With PET-OMat-S (machine-learned potential), we obtain for Ga3NPAs (P3m1, #156) an average volume per atom of 18.6 Å³ per atom. With r²SCAN, we obtain for hexagonal close-packed Rh (under an applied pressure of 4.5 GPa) an average volume per atom of 13.6 Å³ per atom. In experiments on Rh (Fm-3m) at ambient pressure, the volume is 13.75 Å³/atom (diffraction). Calculations on NbWS3Se (P3m1, #156) (under uniaxial strain of +2% in the [11-20] direction) with PBE+D3(BJ) yield an average volume per atom of 18.8 Å³ per atom. Calculations on CeRuSi (P4/nmm) with MACE-MPA-0 (machine-learned potential) yield an average volume per atom of 20.0 Å³ per atom. Experimentally, CeRuSi (P4/nmm) has a volume of 20.24 Å³/atom (diffraction). With PBEsol, we obtain for Pb2ZrGeO6 (Amm2, #38) an average volume per atom of 13.5 Å³ per atom. With PBE, we obtain for α-CoSO4 (AFM, alternating (001) planes) an average volume per atom of 11.6 Å³ per atom. In experiments on CoSO4 (Pnma), the volume is 11.45 Å³/atom (diffraction). Calculations on γ-TiCu (P4/nmm, #129) with r²SCAN yield an average volume per atom of 14.2 Å³ per atom. In experiments on it, the volume is 14.22 Å³/atom (diffraction). Calculations on WC (P63mc, #186) with optB88-vdW yield an average volume per atom of 12.9 Å³ per atom. Experimentally, WC (P-6m2) has a volume of 10.38 Å³/atom (diffraction). With MACE-MPA-0 (machine-learned potential), we obtain for Sr2TiGeO6 (Fm-3m, #225) an average volume per atom of 11.8 Å³ per atom. With PBEsol, we obtain for IrCuAl2 (P4mm, #99) an average volume per atom of 13.7 Å³ per atom. With PBEsol, we obtain for Li3In (Fm-3m, #225) an average volume per atom of 17.9 Å³ per atom. Calculations on ordered CuAl0.5Ga0.5Se2 (P-3m1, #164) with SevenNet-0 (machine-learned potential) yield an average volume per atom of 23.1 Å³ per atom. Calculations on Mg2Zn3CdO6 (Cm, #8) with PBEsol yield an average volume per atom of 12.5 Å³ per atom. With PET-MAD-S 1.6 (machine-learned potential), we obtain for Y3InN4 (Pm-3m, #221) an average volume per atom of 14.3 Å³ per atom. Calculations on FeNiB2 (Pmc21, #26) (under uniaxial strain of +0.8% in the [010] direction) with PBEsol yield an average volume per atom of 7.7 Å³ per atom. With r²SCAN, we obtain for Ba2TiVO6 (P4/mmm, #123) (under uniaxial strain of +2% in the [001] direction) an average volume per atom of 12.6 Å³ per atom.